First-principles data

Ca2MgTe3 (space group Immm, No. 71)
functional: LDA
atomic volume: 28.6 Å³/atom

CaLaAuZn (space group F-43m, No. 216)
functional: PET-OMAD-S (machine-learned potential)
lowest optical phonon frequency at Γ (imaginary shown as negative): 65.67 cm^-1

SrMg2Rh4Si4 (space group I-42m), at 5 GPa
functional: r²SCAN
atomic volume: 17.1 Å³/atom

CuAlSiTe4 (space group I-4, No. 82)
functional: GGA-PBEsol
elastic stiffness c13: 31.45 GPa
elastic stiffness c33: 54.31 GPa
elastic stiffness c44: 31.06 GPa
ν_H: 0.263
longitudinal sound velocity v_l (polycrystalline): 3.482 km/s
transverse sound velocity v_t of the polycrystalline aggregate: 1.975 km/s

orthorhombic Ni2Si, -1.5% equibiaxial strain in (100)
functional: r2SCAN+rVV10
remark: doubtful
E_strain: 5.008 meV/atom

Te2O2SeS (space group Pm, No. 6), +1% equibiaxial strain in (001)
functional: LDA
m_h* (harmonic average over directions): 0.798 m_0

Pd5PbP (space group P4/mmm, No. 123)
functional: r²SCAN
crystal density: 11.29 g/cm^3
mean NN distance: 2.537 Å
a-axis lattice constant: 3.976 Å
c lattice constant: 7.162 Å
mean Pb-site bond distance (CN = 12): 2.909 Å

AgPbSeF (space group P4/nmm, No. 129)
functional: LDA
calculated VBM–CBM gap: 1.05 eV

Cr3Pd (space group Pm-3n, No. 223)
functional: r²SCAN
DOS near E_F (about ±0.2 eV): 1.342 states/eV per atom

AgReO4 (space group I41cd)
functional: r2SCAN+D3(BJ)
atomic volume: 16.3 Å³/atom
expt.: AgReO4 (I41/a): volume 14.18 Å³/atom (297 K, diffraction)

ordered Ge2.5Si1.5C3 (space group Cm, No. 8), +1% equibiaxial strain in (001)
functional: LDA
DOS near E_F (about ±0.4 eV): 0.092 states/eV per atom

NaAc2OsSe6 (space group Fm-3m, No. 225)
functional: GGA-PBEsol
formation energy from the elements: -0.88 eV per atom